* AgInZrTe3(010) surface (#11), 10.2 Å film: GGA-PBEsol work function φ 4.7 eV
* Hf3Zn2(101) surface (#123), 12.7 Å film: r²SCAN work function φ 4.0 eV
* TaSSe (#160), atomically thin sheet, 1 layer: r²SCAN+D3(BJ) (remark: doubtful) work function φ 5.9 eV
* LaRhNiSnSb(100) surface (#129), 8.8 Å film: HSE work function φ 4.0 eV
* Mg3Au2Zn(110) surface (#123), 11.7 Å film: LDA work function φ 3.8 eV
* Nb10C7(110) surface (#12), 9.7 Å film: HSE work function φ 3.8 eV
* TiMoAl2(010) surface (#44), 12.6 Å film: optB88-vdW work function φ 4.4 eV
* Ag4Cu, film, in (001) orientation,, about 11 Å thick ({103} on the underlying tetragonal axes): BEEF-vdW work function φ 4.4 eV
* Ti2TaMo6(010) surface (#12), 19.8 Å film: r²SCAN+SOC work function φ 4.7 eV
* La2Pd6Sn(10-11) surface (#164), 15.4 Å film: GGA-PBEsol work function φ 2.9 eV
* 4Hb-TaS2, atomically thin sheet, 3 layers: LDA work function φ 5.4 eV [lab value: TaS2 (P-3m1): work function 5.2 eV]
* NiF3(11-20) surface (#148), 9.6 Å film: vdW-DF work function φ 8.3 eV
* LaAuSi (P-6m2), (11-20) surface, 4.3 Å film: MS1 work function φ 3.4 eV
* TmAu2 (I4/mmm), (001) surface, 9.0 Å film: r²SCAN work function φ 4.4 eV
* YbNiGa(001) surface (#62), 11.0 Å film: HSE work function φ 2.6 eV
* Nb2GaC MAX phase(11-20) surface (#194), 6.2 Å film: GGA-PBEsol work function φ 3.6 eV
* Hf3ZrCN2(11-20) surface (#160), 8.0 Å film: r²SCAN work function φ 3.4 eV
* VSnO4 (I41md), (110) surface, 6.9 Å film: GGA-PBEsol (remark: doubtful) work function φ 5.6 eV
* HfPdNiAl(11-20) surface (#187), 6.2 Å film: HSE work function φ 4.4 eV
* CrB-type SrGe (Cmcm), (001) surface, 10.3 Å film: r²SCAN work function φ 3.0 eV
* MnFeS2 (P-4m2), sheet, 2 layers: rVV10 (remark: doubtful) work function φ 5.0 eV
* YScAuAg(110) surface (#216), 7.4 Å film: r²SCAN work function φ 3.4 eV
* Zr2TiSi2(100) surface (#127), 6.8 Å film: LDA work function φ 3.7 eV
* VMoN(100) surface (#129), 5.8 Å film: GGA-PBEsol work function φ 4.0 eV